First-principles data

## CsH2SI [Pmma], keeping the RbH2SI lattice
DFT-r2SCAN results
frequency of the lowest Γ-point optical mode (negative values denote imaginary frequencies): -28.09 cm^-1
direction-averaged optical dielectric constant: 2.648
directionally averaged long-wavelength refractive index: 1.627

## TaAuAl [P4/nmm]
WC results
DOS near E_F (about ±0.2 eV): 0.491 states/eV per atom

## Fe2InGe [Fm-3m]
DFT (LDA) results
remark: not the ground state; doubtful
frequency of the lowest Γ-point optical mode (negative values denote imaginary frequencies): 159.9 cm^-1

## InGa3P3Sb [R3m], -0.5% biaxial strain in the (0001) plane
DFT-HSE06 results
volume per atom: 23.6 Å^3/atom

## SnGeSeTe [Pmc21]
optB88-vdW results
remark: without LO-TO splitting
ω_max(Γ): 187 cm^-1

## D022 tantalum trialuminide, [100], [001] shear strain component = +0.75%
DFT-PBEsol results
frequency of the lowest Γ-point optical mode (negative values denote imaginary frequencies): 162.6 cm^-1

## SrPdO3 [C2/m]
DFT-r2SCAN results
mean Sr-site bond distance (CN = 9): 2.726 Å

## Ga2Al2N3P [P3m1]
DFT-PBEsol results
frequency of the lowest Γ-point optical mode (negative values denote imaginary frequencies): 70.70 cm^-1

## Ti3CuN [P63/mmc], keeping the Ti3AuN lattice
MS2 results
DOS near E_F (about ±0.2 eV): 0.748 states/eV per atom

## VWN2 [P-62m]
revTPSS results
remark: doubtful: it includes the strain energy of another functional's geometry
formation energy referenced to the P-6m2 phases of WN and VN: -91.69 meV/atom

## NiPdAgIn [Pmmm]
DFT-PBEsol results
bulk modulus B: 152 GPa

## D022 vanadium trialuminide [I4/mmm], [100], [001] shear strain component = +6.75%
DFT-HSE06 results
DOS near E_F (about ±0.2 eV): 0.142 states/eV per atom
strain energy E_s: 23.36 meV/atom
shear stress: 7.748 GPa

## ReRuRhGe [F-43m]
MACE-MPA-0 (machine-learned potential) results
frequency of the lowest Γ-point optical mode (negative values denote imaginary frequencies): 54.75 cm^-1

## 4H-silicon carbide, initial space group P63mc
DFT-r2SCAN results
elastic constant C33: 578.2 GPa
elastic constant C44: 173.0 GPa
Poisson's ratio from the Hill-averaged bulk and shear moduli: 0.155
theoretical Vickers hardness (H_v, empirical model): 30.76 GPa
v_L (polycrystal): 12.44 km s⁻¹
polycrystalline transverse sound velocity: 7.948 km s⁻¹
lab value: C33 = 565 GPa (hexagonal (4H, 6H), single crystal, one value given for both 4H and 6H), C44 = 163 GPa (4H, 300 K), Poisson's ratio = 0.14 (4H, single crystal, 298 K), Knoop hardness = 24.47 GPa (4-layer polytype, ceramic, 300 g load, mixed 4H/6H, powder with 0.22 wt% O), longitudinal speed of sound = 13.5 km/s (4H); SiC (phase not stated): transverse speed of sound = 7.52 km/s (ceramic, 293 K, sintered)

## lithium metaborate [C2/c]
HSE06+D3 results
theoretical minimum direct energy gap: 7.809 eV
lab value: LiBO2 (P21/c): optical gap = 7.56 eV (vacuum-UV transmission cutoff)

## LaNiO2 [P4/mmm], -2% (100) biaxial strain
WC results
DOS near E_F (about ±0.2 eV): 0.320 states/eV per atom
average band velocity magnitude at E_F: 4.872 10⁵ m/s
largest on-site spin moment: 0.000 μB

## In2GaAsSb2 [I-4m2]
DFT (LDA) results
volume per atom: 29.7 Å^3/atom

## IrAsO4 [I41md]
vdW-DF-cx results
enthalpy of formation: -1.04 eV/atom

## MgLaAgSiGe [C2221]
DFT-HSE06 results
DOS near E_F (about ±0.4 eV): 0.351 states/eV per atom
highest Γ-point phonon frequency of the simulation cell: 350.8 cm^-1
formation energy referenced to the I-4m2 phases of MgLaAgSi2 and MgLaAgGe2: 3.280 meV/atom

## BaSe2S [Cc]
DFT-r2SCAN results
remark: doubtful: it relaxed to a cell whose proportions differ from the given one's by over 8%; without LO-TO splitting
ω_max(Γ): 349 cm^-1

## FePtNi [I4mm], +0.8% (110) biaxial strain
DFT-PBEsol results
frequency of the lowest Γ-point optical mode (negative values denote imaginary frequencies): 126.3 cm^-1

## Nb5MoC3N3 [P3m1]
DFT-PBEsol results
remark: without LO-TO splitting
ω_max(Γ): 729 cm^-1

## Ta2O5 [Cmmm], at 6 GPa
DFT-r2SCAN results
volume per atom: 13.5 Å^3/atom
lab value: Ta2O5 (Pmmm) at ambient pressure: volume = 12.73 Å³/atom (diffraction)

## Al2PSb [R3m], pressure: 4 GPa
revM06 results
theoretical minimum direct energy gap: 2.504 eV

## AgGa [P-6m2]
r2SCAN+SOC results
DOS near E_F (about ±0.2 eV): 0.257 states/eV per atom
average band velocity magnitude at E_F: 11.47 10⁵ m/s

## Y4Te3Se5 [Fmm2]
DFT-HSE06 results
volume per atom: 25.1 Å^3/atom

## In3Ga5Se5S3 [P3m1], +1.5% (0001) biaxial strain
B1WC results
theoretical minimum direct energy gap: 1.264 eV

## chalcopyrite magnesium germanium phosphide
DFT-HSE06 results
remark: doubtful: it includes the strain energy of another functional's geometry
enthalpy of formation: -0.38 eV/atom

## vacancy-ordered double perovskite Cs2ZrBr6 [Fm-3m]
DD-r2SCANH results
theoretical minimum direct energy gap: 5.411 eV
lab value: Cs2ZrBr6 (Fm-3m): optical gap = 3.76 eV (nanostructure, UV-visible absorption onset)

## CsHSe [I4mm]
HSEsol results
theoretical band gap E_g: 3.41 eV

## Mg3ZnO4 [Pmmm], (001) in-plane biaxial strain of +2.4%, no out-of-plane cell relaxation
vdW-DF2 results
theoretical minimum direct energy gap: 2.829 eV

## lithium orthotantalate [C2/m], -3% (001) biaxial strain
PET-MAD-S 1.6 (machine-learned potential) results
strain energy E_s: 12.78 meV/atom
average in-plane normal stress (+ tensile, − compressive): -7.842 GPa